Computed values

* ZnSi (Pnma): r2SCAN meta-GGA mean atomic volume 17 Å³ per atom
* ordered BeS0.5Se0.5 (P-4m2), under uniaxial strain of -0.8% in the [110] direction: DFT (PBEsol) mean atomic volume 15 Å³ per atom
* BePbTe3Zn (Cc): HSE06 hybrid DFT mean atomic volume 30 Å³ per atom
* ZrO2 (Pca21), -1% biaxial strain in the (010) plane: rigid-ion Morse (force field) mean atomic volume 11 Å³ per atom; vs experiment: unstrained ZrO2 (Pca21): volume = 11.28 Å³/atom (diffraction)